r2SCAN meta-GGA run on Al2CS in P-4m2 finished: formation energy = -0.68 eV/atom
r2SCAN+rVV10 run on PaNaO3 in Pnma finished: bulk modulus = 92 GPa
r2SCAN+rVV10 run on YAlO3 in Pnma finished: volume = 10.1 Å³/atom; vs observed: YAlO3 (P63/mmc): volume = 12.34 Å³/atom (diffraction)
r2SCAN+rVV10 run on silicon disulfide in P21/c finished: energy of a vacancy of S in a face = 2.38 eV